Simulation summary

Crystal, Space group, Case, Theory, Remark, Volume per atom [A^3/atom], experimental value
orthorhombic Ca2 Cs1 O5 Ta1, "Immm, #71", -, r²SCAN, -, 15.0, -
Mg2CdZn2S5, I-4m2, +1.5% biaxial strain in the (001) plane, r²SCAN, -, 22.1, -
rhombohedral Pt3 S8, "R-3, #148", -, r²SCAN, -, 18.3, -
ilmenite-type LiNbO3, R-3, -, AM05, -, 11.2, volume 11.26 Å³/atom (diffraction)
triclinic As4 Cs3 H4 Rb1, "P1, #1", at 2 gigapascals, GGA-PBEsol, -, 23.4, -
rhombohedral ordered Mg0.5Hg0.5O, "R-3m, #166", -, r²SCAN, -, 13.4, -
orthorhombic Ba4 Ge1 O8 Si1, "Pmn2_1, #31", at 8 gigapascals, GGA-PBEsol, -, 14.7, -
orthorhombic Pd2 Pt1 Zn1, "Pmmm, #47", -, r2SCAN+SOC, -, 14.6, -
cubic perovskite BaMoO3, -, uniaxial strain ε = -0.5% along [001], LAK, -, 13.7, -
trigonal SnSe (tin selenide), "P3m1, #156", -, rVV10, doubtful: it relaxed to a cell whose proportions differ from the given one's by over 8%, 31.2, SnSe (Fm-3m): volume 27.27 Å³/atom (diffraction)
MgCuAl, Imma, -, EAM (force field), -, 16.8, -
hexagonal Ag1 Ca1 Ge1, "P6_3/mmc, #194", -, GGA-PBEsol, -, 21.0, -
Zr2PtS3Se3, P3m1, -, r2SCAN+D3(BJ), -, 22.7, -
hexagonal As1 K4 Na2 Sb1, "P-6m2, #187", -, r2SCAN0, -, 34.7, -
tetragonal Al1 Cu2 Ga1 Te4, "I-4, #82", -, GGA-PBEsol, -, 26.8, -
monoclinic Se1 Sn2 Te2, "C2/m, #12", -, r2SCAN+rVV10, -, 29.8, -
tetragonal Ag1 Ga2 Zr1, "P4/mmm, #123", +3% (001) biaxial strain, r²SCAN, -, 18.1, -
monoclinic Ba1 O6 Pd2 Ra3, "C2, #5", -, r2SCAN+rVV10, -, 18.3, -
orthorhombic Mg1 O4 Ru1, "Pnc2, #30", +1.6% (001) biaxial strain, SevenNet-0 (machine-learned potential), -, 11.3, -
monoclinic Al1 Ba1 Ga1 O4, "Cc, #9", -, PBEsol+D3, -, 15.1, -
rhombohedral C1 Hf2 S1, "R-3m, #166", -, GGA-PBEsol, -, 14.7, -
tetragonal ordered ZnS0.75Se0.25, "P-4m2, #115", at 16 gigapascals, LDA, -, 16.9, -
rhombohedral Y2O3 (yttrium oxide), "R-3c, #167", -, HSE, -, 14.5, "Y2O3 (Ia-3): volume 15.07 Å³/atom (298 K, diffraction)"
rhombohedral Al2CO (aluminum monoxycarbide), "R-3m, #166", -, r²SCAN, -, 9.9, -
monoclinic Au2 In1 Pd2, "C2/m, #12", -, HSE, -, 17.0, -
tetragonal Ba2 H2 Se1, "I4/mmm, #139", -, AM05, -, 23.6, -
tetragonal RbN3 (rubidium azide), "P4/mmm, #123", -, PET-OMat-S (machine-learned potential), -, 20.7, -
hexagonal Al1 C2 Hf4 Ru1, "P-6m2, #187", -, GGA-PBEsol, -, 15.5, -
tetragonal Al4 Fe1 Ni3, "P4/mmm, #123", -, r²SCAN, -, 11.7, -
Ba3Sn2PbO9, P-3m1, -, r2SCAN+rVV10, -, 14.5, -
orthorhombic SiH3Br (bromosilane), "Cmc2_1, #36", at 3 gigapascals, LDA, doubtful: it relaxed to a cell whose proportions differ from the given one's by over 8%, 12.7, -
rhombohedral ordered Mg0.5Zn0.5Se, "R-3m, #166", -3.6% (10-10) biaxial strain, GGA-PBEsol, -, 18.5, -